| crystal | space group | case | functional | remark | result | measured |
|---|---|---|---|---|---|---|
| marcasite FeS2 | Pnnm | Br substituting for S, under +2% of biaxial strain in the (001) plane, 1 in 16 | TPSS | - | cell spin magnetic moment 1.002 μ_B; largest atomic spin magnetic moment 0.243 μ_B | - |
| Sn$_4$MgSe$_3$Te$_2$ | #8 | - | SevenNet-0 (machine-learned potential) | - | mean atomic volume 29 Å³/atom | - |
| ordered Sc$_{0.5}$In$_{0.5}$N | #123 | - | LDA | doubtful | electron band mass 0.30 mₑ | - |
| hcp Co | P63/mmc | - | SevenNet-0 (machine-learned potential) | - | mean atomic volume 11 Å³/atom | volume 11.08 Å³/atom (diffraction) |
| Sb$_2$Se$_2$Te | #160 | two-dimensional structure, 2 layers | LDA | doubtful | electron affinity χ 5.4 eV | - |
| TiVGe2 | Imm2 | (100) surface, 9.5 Å film | GGA-PBE | doubtful: it includes the strain energy of another functional's geometry | surface energy γ 1.5 J m-2 | - |
| In4Ga2P3Sb3 | Pmm2 | Ge substituting for Sb (site 1 of 3), 1 in 6 | GGA-PBEsol | doubtful | cell spin magnetic moment 0.209 μ_B; largest atomic spin magnetic moment 0.042 μ_B | - |
| Al$_2$Ru$_4$TaTi(11-20) | #166 | 4.3 Å film | r²SCAN | doubtful | average DOS within approximately ±0.2 eV of the Fermi level 0.917 states/eV per atom | - |
| VFe2Al | Fm-3m | Zn substituting for Fe, 1 in 16 | PET-OMat-S (machine-learned potential) | - | substitutional energy 1.4 eV | - |
| 4H-SnS2 | P63mc | sheet, 3 layers | PBEsol+D3 | doubtful | electron affinity χ 5.7 eV | SnS2 (P-3m1): electron affinity 4.24 eV |
| WRbN$_2$F | #123 | - | GGA-PBE | - | average DOS within approximately ±0.4 eV of the Fermi level 0.353 states/eV per atom | - |
| ordered AlP$_{0.375}$As$_{0.625}$ | #8 | Se$_{\mathrm{As}}$ (site 3 of 5), 1 in 10 | PBEsol0 | - | computed maximum bandgap in the neighbourhood of the Fermi energy 1.867 eV; computed energy separation between the highest filled and lowest empty states 0.000 eV | - |
| Al7P4As3 | R3m | Sn substituting for P (site 1 of 4), 25% Sn | r2SCAN+D3(BJ) | doubtful | cell spin magnetic moment 0.306 μ_B; largest atomic spin magnetic moment 0.115 μ_B | - |
| VSe2 | - | As substituting for Se in a sheet, 12.5% As | GGA-PBE | - | average DOS within approximately ±0.4 eV of the Fermi level 0.611 states/eV per atom; spin polarization near E$_F$ 9.15 %; cell spin magnetic moment 2.511 μ_B; largest atomic spin magnetic moment 0.757 μ_B | - |
| ordered Si$_{0.5}$Ge$_{0.5}$C | #115 | - | LDA | - | Θ$_D$ (elastic) 892.2 K | - |
| Si$_4$Ge$_3$C | #215 | B$_{\mathrm{Ge}}$, 1 in 12 | GGA-PBE | doubtful | average DOS within approximately ±0.4 eV of the Fermi level 0.159 states/eV per atom | - |
| phenacite-type germanium nitride(0001) | - | 4.6 Å film | PBE0@PBE | - | computed direct gap E$_g$,dir 2.247 eV | - |
| ordered Mg$_{0.75}$Cd$_{0.25}$O(0 1 0) | #12 | 7.7 Å film | GGA-PBEsol | - | ionization potential (IP) 4.4 eV | - |
| GaAl3As4 | P-3m1 | Si substituting for Al (site 2 of 2), 1 in 12 | GGA-PBEsol | - | unit cell dimension a 3.725 angstrom; lattice parameter c 12.14 angstrom; avg. dopant–NN distance (6 neighbors) 2.585 angstrom; lattice volume change on a per-atom basis -0.178 % | - |
| In3AlN4 | Pm | neutral Al-on-In antisite (site 2 of 3), 32-atom cell, from the pure elements | SevenNet-0+D3(BJ) (machine-learned potential) | - | formation energy -3.0 eV | - |
| Ge$_{11}$Si | #1 | Si$_{\mathrm{Ge}}^{0}$ (site 11 of 11), 24-atom cell | LDA | - | computed energy separation between the highest filled and lowest empty states 0.029 eV | - |
| Fe$_2$AsI | #99 | two-dimensional structure, 4 layers | rev-vdW-DF2 | - | computed energy band gap 0.0 eV | - |
| PdNi$_2$Pt$_2$ | #8 | - | GGA-PBEsol | - | average distance from Ni to its 12 nearest neighbors 2.649 angstrom; average distance from Pd to its 12 nearest neighbors 2.660 angstrom | - |
| ordered Mg$_{0.8}$Zn$_{0.2}$O | - | (100)-oriented film, about 9 Å thick ({211} on the underlying cubic axes), with Cu for the outermost Mg | GGA-PBEsol | - | WF 6.0 eV | - |
| NiRuGe$_2$ | #123 | - | GGA-PBEsol | - | Θ$_D$ (elastic) 313.2 K | - |
| Ti$_2$TaC$_3$(0 1 0) | #71 | 4.4 Å film | GGA-PBE | - | WF 3.6 eV | - |
| Ga$_2$BAsSb$_2$(1 0 0) | #44 | 7.9 Å film | r²SCAN | - | ionization potential (IP) 4.6 eV | - |
| rock-salt sodium hydride | - | - | GGA-PBEsol | - | electron band mass 0.46 mₑ | - |
| CdCaI$_4$ | #10 | two-dimensional structure, 3 layers | r2SCAN+rVV10 | - | ionization potential (IP) 6.8 eV | - |
| Zn$_2$BeTe$_3$ | #44 | - | GGA-PBEsol | - | mean atomic volume 26 Å³/atom | - |
| ordered Cs$_{0.2}$K$_{0.8}$(0 1 0) | #12 | 7.4 Å film | r²SCAN | - | WF 2.2 eV | - |
| Sn2GeSSe5 | P1 | neutral Se interstitial, 36-atom cell | PBE+D3(BJ) | - | largest displacement of a host atom 1.996 angstrom | - |